Calculated properties

Sr2FeO3F [P4/nmm] (no spin) was studied in DFT-PBEsol, where its average volume per atom equals 13 A^3/atom. Experimentally, Sr2FeO3F (P4/nmm) has a volume of 14.05 Å³/atom (293 K, diffraction).
Within GFN1-xTB (tight binding), In₂AsP [P4̄m2] is found to have an average volume per atom of 27 A^3/atom.
B₂Te₅ [I4/m] was studied in DFT-PBEsol, where its average volume per atom equals 25 A^3/atom.
Within rigid-ion Morse (force field), Sn₃GeO₈ [Cmmm] (ε_[001] = -2%, uniaxial) is found to have an average volume per atom of 11 A^3/atom.
In [Im3̄m] was studied in DFT (r2SCAN), where its average volume per atom equals 26 A^3/atom. Experimentally, In (I4/mmm) has a volume of 26.14 Å³/atom (diffraction).
VAsO₅ [P1̄] (under biaxial strain of +1% in the (001) plane) was studied in vdW-DF2, where its average volume per atom equals 16 A^3/atom. When unstrained VAsO5 (P21/c) is measured, the volume is 11.92 Å³/atom (298 K, diffraction).
hexagonal close-packed Al was studied in r²SCAN+rVV10, where its average volume per atom equals 16 A^3/atom. Measurements on Al (Fm-3m) find a volume of 16.41 Å³/atom (diffraction).
NaNbO₃ [R3m] (under biaxial strain of -0.75% in the (0001) plane) was studied in DFT-PBE, where its average volume per atom equals 13 A^3/atom. In the lab, unstrained NaNbO3 (Pbcm) shows a volume of 11.88 Å³/atom (diffraction).
MgCdPI [P3m1] was studied in PBEsol+D3(BJ), where its average volume per atom equals 28 A^3/atom.
Within DFT-PBE, PbHfO3 [I4/m] is found to have an average volume per atom of 18 A^3/atom. In the lab, PbHfO3 (Pbam) shows a volume of 14.12 Å³/atom (diffraction).
Within PET-OMAD-S (machine-learned potential), BiRuO3 [R3c] (-1.2% biaxial strain in the (0001) plane) is found to have an average volume per atom of 12 A^3/atom.
Within PBE+U, KNiF₄ [C2/m] is found to have an average volume per atom of 14 A^3/atom.
CeC₃O₆H₃ [R3m] (under biaxial strain of -2% in the (0001) plane) was studied in DFT-PBEsol, where its average volume per atom equals 10 A^3/atom. Experimentally, unstrained CeC3O6H3 (R3m) has a volume of 10.49 Å³/atom (296 K, diffraction).
Within PBE+U, EuPt2As2 [P4/nmm] is found to have an average volume per atom of 20 A^3/atom.
Within DFT (r2SCAN), Ge [I4/mmm] is found to have an average volume per atom of 24 A^3/atom. Measurements on Ge (Fd-3m) find a volume of 22.64 Å³/atom (298 K, diffraction).
Within vdW-DF-cx, IrAl3 [R-3m] is found to have an average volume per atom of 15 A^3/atom.
Cd₂Hg₃ZnTe₆ [P3m1] (ordered, space group P3m1, 10% unlike pairs) was studied in Stillinger-Weber (force field), where its average volume per atom equals 33 A^3/atom.
KBiHf₂O₆ [Amm2] (under biaxial strain of +4.5% in the (001) plane) was studied in PET-OMAD-S (machine-learned potential), where its average volume per atom equals 15 A^3/atom.
Within PET-OMAD-S (machine-learned potential), IrRh [P4/mmm] is found to have an average volume per atom of 14 A^3/atom.
Within MACE-MPA-0 (machine-learned potential), Mo₂CoNiSi₂ [R3̄m] (under biaxial strain of -1% in the (0001) plane) (remark: doubtful: it relaxed to a cell whose proportions differ from the given one's by over 8%) is found to have an average volume per atom of 14 A^3/atom.
Ti₂Mo₂SeTe₇ [P3m1] (under biaxial strain of -2.4% in the (0001) plane) was studied in rev-vdW-DF2, where its average volume per atom equals 25 A^3/atom.
Within DFT-PBE, AgInCuSn [Pm] (at 0.5 GPa) is found to have an average volume per atom of 21 A^3/atom.
Within DFT (r2SCAN), LiI [Fm-3m] (at 4 GPa) is found to have an average volume per atom of 24 A^3/atom. Experiment gives LiI (Fm-3m) at ambient pressure a volume of 27.00 Å³/atom (diffraction).
FeNiGe₂O₆ [C2/c] was studied in PBE+U, where its average volume per atom equals 12 A^3/atom.